Compound	Symmetry	System	Method	Atomic volume [Å³ per atom]	experiment
Sn	P4/nmm	-1% uniaxial strain along [001]	LAK	30.9	unstrained Sn (I41/amd): volume = 27.06 Å³/atom (298 K, diffraction)
BiCuCs₂Br₆	No. 123	-	GGA-PBEsol	33.6	-
GaSc₅N₆	No. 164	-	GGA-PBEsol	10.8	-
Ga4As3Sb	Pmm2	-	GGA-PBEsol	24.1	-
Ru2ZrTiN4	Cmmm	at 2 GPa	SevenNet-l3i5 (machine-learned potential)	10.4	-
AlBaGe	No. 187	biaxially strained by +2.25% in the (0001) plane	PBE+D3(BJ)	28.5	-
Be₃CdS₃Se	No. 156	-	PET-MAD-S 1.6+D3(BJ) (machine-learned potential)	17.3	-
rhombohedral Sb	R-3m	-	GGA-PBEsol	29.8	volume = 29.96 Å³/atom (4 K, diffraction)
GeSi2O6	C2	-	GGA-PBEsol	13.1	-
WSeS (tungsten sulfide selenide)	No. 187	biaxially strained by +1.2% in the (0001) plane	GFN1-xTB (tight binding)	18.3	-
Cd₂SeTe	No. 31	-	GGA-PBEsol	31.1	-
Cd₂BaCSe	No. 156	biaxially strained by +2% in the (0001) plane	PET-MAD-S 1.6+D3(BJ) (machine-learned potential)	23.9	-
Nb₂Ti₃HfN₆	No. 123	-	GGA-PBEsol	10.1	-
InAuNiZr₂	No. 65	-	MACE-MPA-0 (machine-learned potential)	19.2	-
w-aluminium nitride	-	-	PET-OMat-S+D3(BJ) (machine-learned potential)	10.4	volume = 10.43 Å³/atom (diffraction)
Cu₂Sc	No. 139	-	PET-MAD-S 1.6 (machine-learned potential)	14.9	-
Hf₅N₅O₂	No. 12	biaxially strained by +1.6% in the (001) plane	GGA-PBE	11.9	-
K₂As₂SnS₆	No. 147	-	GGA-PBE	27.1	volume = 25.59 Å³/atom (293 K, diffraction)
AlInSb₂	No. 8	biaxially strained by +1% in the (100) plane	GGA-PBE	26.3	-
alpha-tungsten monocarbide	-	-	GGA-PBE	10.5	volume = 10.32 Å³/atom (diffraction)
Ge7Si3	R3m	-3% uniaxial strain along [11-20]	PET-OMAD-S (machine-learned potential)	21.5	-
AgScCs₂Cl₆	No. 123	P4/mmm atomic arrangement with 33% mixed pairs	vdW-DF-C09	27.1	-
Pt	Fm-3m	at 4.5 GPa	revTPSS	14.8	Pt (Fm-3m) at ambient pressure: volume = 15.08 Å³/atom (diffraction)
In₃Ni₂	No. 164	-	DFT-LDA	16.9	volume = 17.65 Å³/atom (diffraction)